First-principles data

Experiment gives AlSb (F-43m) a volume of 28.86 Å³/atom (diffraction). DFT (PBE) gives B3 AlSb an average volume per atom of 30.1 A^3/atom.
DFT (PBEsol) predicts that CuFePt2F12 (P-1) (-2.25% uniaxial strain along [100]) has an average volume per atom of 12.6 A^3/atom.
WC predicts that PbZnSSe (Pmm2) has an average volume per atom of 25.3 A^3/atom.
MACE-MPA-0 (machine-learned potential) predicts that HfGeSi2O8 (I-4m2) (-2% isotropic strain within the (001) plane) has an average volume per atom of 10.0 A^3/atom.
DFT (PBE) predicts that CrGa2B2 (Imm2) has an average volume per atom of 11.9 A^3/atom.
rigid-ion Morse (force field) gives ordered Ba0.75Sr0.25O (Pm-3m) (ε_[001] = +1.5%, uniaxial) an average volume per atom of 20.2 A^3/atom.
PET-OMat-S (machine-learned potential) predicts that Mn2TeSe (R-3m) has an average volume per atom of 21.6 A^3/atom.
MACE-MPA-0+D3(BJ) (machine-learned potential) gives ZrSe2 (P-3m1) an average volume per atom of 24.6 A^3/atom.
DFT (r2SCAN) gives Pt3PdSi2 (Amm2) an average volume per atom of 14.5 A^3/atom.
DFT (PBE) predicts that HgBe3S4 (P3m1) has an average volume per atom of 17.0 A^3/atom.
DFT (PBE) predicts that In2GaSb3 (Imm2) (ε_[010] = +0.8%, uniaxial) has an average volume per atom of 34.8 A^3/atom.
When Si (Fd-3m) is measured, the volume is 20.02 Å³/atom (300 K, diffraction). Tersoff (force field) predicts that 4H-Si has an average volume per atom of 20.0 A^3/atom.
DFT (PBE) gives SiGeCO6 (P2) an average volume per atom of 12.5 A^3/atom.
GFN1-xTB (tight binding) gives B3NPAs (Cm) (at 10 GPa) an average volume per atom of 9.9 A^3/atom.
GFN1-xTB (tight binding) gives ordered W0.25Mo0.75Se2 (P-6m2) (ε_[1-100] = +1%, uniaxial) an average volume per atom of 19.9 A^3/atom.
PET-OMat-S (machine-learned potential) gives ordered Ge0.5Si0.5O2 (Ima2) (3 GPa) an average volume per atom of 16.1 A^3/atom.
SevenNet-0+D3(BJ) (machine-learned potential) gives ScGaO3 (C2/m) an average volume per atom of 11.9 A^3/atom.
rev-vdW-DF2 gives Sn3Pb3C4Ge2 (P3m1) (3 GPa) an average volume per atom of 20.9 A^3/atom.
DFT (PBE) predicts that Sc2BSi2 (I4/mmm) has an average volume per atom of 18.3 A^3/atom.
In experiments on unstrained TiO2 (P42/mnm), the volume is 10.41 Å³/atom (diffraction). DFT (PBE) predicts that α-PbO2-type TiO2 (+3% isotropic strain within the (010) plane) has an average volume per atom of 10.8 A^3/atom.
revPBE predicts that Ga5AlP6 (Cm) has an average volume per atom of 21.6 A^3/atom.
GFN1-xTB (tight binding) gives FeSi-type CoSi (ε_[001] = -3%, uniaxial) an average volume per atom of 11.4 A^3/atom.
DFT (PBEsol) predicts that IrPtGeSi (Pm) (+1% isotropic strain within the (010) plane) has an average volume per atom of 15.5 A^3/atom.
SevenNet-0 (machine-learned potential) gives Si5GeP8 (Pm) (+1.5% biaxial strain in the (010) plane) an average volume per atom of 21.7 A^3/atom.
DFT (PBEsol) predicts that TiWN (Cm) (-0.75% isotropic strain within the (001) plane) has an average volume per atom of 11.8 A^3/atom.
SevenNet-l3i5 (machine-learned potential) predicts that orthorhombic MgGeN2 (Pna21) has an average volume per atom of 12.1 A^3/atom.
Experiment gives SnS (Pnma) a volume of 24.19 Å³/atom (diffraction). CHGNet 0.3.0 (machine-learned potential) gives SnS (Pnma) (remark: doubtful: it relaxed to a cell whose proportions differ from the given one's by over 8%) an average volume per atom of 25.7 A^3/atom.
As measured, AlN (P63mc) has a volume of 10.43 Å³/atom (diffraction). SevenNet-0 (machine-learned potential) predicts that zinc blende AlN has an average volume per atom of 10.6 A^3/atom.
DFT (PBE) gives Ba2ZrPbO6 (Fm-3m) an average volume per atom of 15.7 A^3/atom.
PET-OMat-S+D3(BJ) (machine-learned potential) gives ZrSiC2 (P3m1) (at 3 GPa) an average volume per atom of 12.9 A^3/atom.
DFT (LDA) predicts that chalcopyrite LiInTe2 (I-42d) has an average volume per atom of 31.6 A^3/atom.
DFT (PBE) gives Y2O2Te (I4/mmm) an average volume per atom of 19.4 A^3/atom.